Computed values

PET-OMAD-S (machine-learned potential) predicts that Cd6S3Se2Te in P31m (+1.5% uniaxial strain along [1-100]) has a strain-induced change in total energy of 0.719 meV atom⁻¹ and a uniaxial stress (tension positive) of 0.597 GPa. GGA-PBE gives B2 InBi a volume per atom of 29.7 Å3/atom. Measurements on InBi (P4/nmm) find a volume of 29.88 Å³/atom (diffraction). rev-vdW-DF2 gives SnTaMoSe6 in P3m1 a formation enthalpy of -0.45 eV per atom. r²SCAN+D3(BJ) predicts that Li2TeO3 in Cmm2 has a calculated E_g of 2.80 eV. GGA-PBE predicts that CdCu5O6 in Cm has a net spin moment of 0.00 Bohr magnetons per atom. r²SCAN+rVV10 predicts that TiTaAl2 in P2/m has a density of states within about 0.2 eV of the Fermi energy of 0.814 states/eV per atom and a mean Fermi velocity ⟨v_F⟩ of 3.015 10⁵ m/s. GGA-PBE gives AlNbO₄ in Cmmm, orthorhombic a frequency of the lowest Γ-point optical mode (negative values denote imaginary frequencies) of -85.51 1/cm. r²SCAN gives Na3PaF8 in I4/mmm (+2.4% uniaxial strain along [001]) (remark: doubtful: two programs disagree under PBEsol) a directionally averaged hole effective mass (harmonic mean) of 2.954 m₀.